DFT results

With r²SCAN, we obtain for ordered Sc₀.₇₅Al₀.₂₅N (P2₁/m, #11) an atomic volume of 10.7 Å³ per atom.
With PET-OMAD-S (machine-learned potential), we obtain for SrSnTi₂Se₆ (P4/mmm, #123) an atomic volume of 24.0 Å³ per atom.
Calculations on Ga₂NP (Pm, #6) with r²SCAN yield an atomic volume of 15.8 Å³ per atom.
Calculations on GaAlNAs (P3m1) with SCAN yield an atomic volume of 16.5 Å³ per atom.
With MACE-MPA-0 (machine-learned potential), we obtain for Hf₃Ge₂ (P4/mbm, #127) an atomic volume of 18.7 Å³ per atom.
With PBE, we obtain for MnGeO4 (Cmmm) (+1% biaxial strain in the (001) plane) an atomic volume of 9.8 Å³ per atom.
Calculations on 2H-Si ((101̄0) in-plane biaxial strain of +1%) with spline MEAM (force field) yield an atomic volume of 20.3 Å³ per atom. In the lab, unstrained Si (Fd-3m) shows a volume of 20.02 Å³/atom (diffraction).
Calculations on laitakarite (Bi₄Se₃) (R3̄m, #166) ((112̄0) in-plane biaxial strain of +2%) with GFN1-xTB (tight binding) yield an atomic volume of 28.1 Å³ per atom. Experiment gives unstrained Bi4Se3 (R-3m) a volume of 30.08 Å³/atom (diffraction).